r2SCAN run on Al2SiO5 [Pnnm] finished: E_form = -3.21 eV atom⁻¹; vs experimental value: formation enthalpy = -2592 kJ/mol, or -3.358 eV/atom (298 K, NIST-JANAF thermochemical tables)
PBEsol run on CrMn3Al2B4 [Pmm2] finished: E_form = -0.50 eV atom⁻¹
r2SCAN run on SrC2 [P-1] finished: E_form = -0.08 eV atom⁻¹; vs experimental value: SrC2 (I4/mmm): formation enthalpy = -18 kcal/mol (298 K)
LDA run on MoGa2As4 [P-6m2] finished: E_form = -0.07 eV atom⁻¹
r2SCAN run on LiSi2N3 [Cc] finished: E_form = -1.26 eV atom⁻¹
r2SCAN+rVV10 run on Ba4CuAlSb4 [I222] finished: E_form = -1.02 eV atom⁻¹
r2SCAN+rVV10 run on ZnGa2SiS6 [P-4] finished: E_form = -0.84 eV atom⁻¹
r2SCAN+rVV10 run on La2BiS5 [P21/m] finished: E_form = -1.74 eV atom⁻¹
r2SCAN+U run on Mo4TcO14 [R-3m] finished: E_form = -1.86 eV atom⁻¹
r2SCAN+rVV10 run on MgMn2Rh2P4 [P21/m] finished: E_form = -0.63 eV atom⁻¹
r2SCAN+rVV10 run on Bi2SiS5 [C2/c] finished: E_form = -0.52 eV atom⁻¹
r2SCAN run on Ba2(AsO4)F [C2/m] finished: E_form = -2.81 eV atom⁻¹
r2SCAN+rVV10 run on Cu3Te4Cl4 [Cmce] finished: E_form = -0.45 eV atom⁻¹
r2SCAN run on V2RuAg [I4/mmm] finished: E_form = 0.15 eV atom⁻¹
r2SCAN run on Ta2O2N [P63/m] finished: E_form = -2.24 eV atom⁻¹
r2SCAN+rVV10 run on GaNbSbO5 [C2/c] finished: E_form = -2.21 eV atom⁻¹
r2SCAN+rVV10 run on K18BiP5 [P-6m2] finished: E_form = -0.37 eV atom⁻¹
r2SCAN+rVV10 run on CoNi2P [I-4] finished: E_form = -0.39 eV atom⁻¹
r2SCAN run on LiHoCdP2 [I-4m2] finished: E_form = -0.75 eV atom⁻¹
r2SCAN+rVV10 run on Ga3S4 [P21/c] finished: E_form = -0.75 eV atom⁻¹
r2SCAN run on La2Mg3N4 [P-3m1] finished: E_form = -1.11 eV atom⁻¹
r2SCAN+rVV10 run on Ta3SiBi2 [Cmce] finished: E_form = -0.14 eV atom⁻¹
r2SCAN run on PdZrO3 [P-1] finished: E_form = -2.41 eV atom⁻¹
r2SCAN+rVV10 run on BaHgSnTe4 [P4/nbm] finished: E_form = -0.74 eV atom⁻¹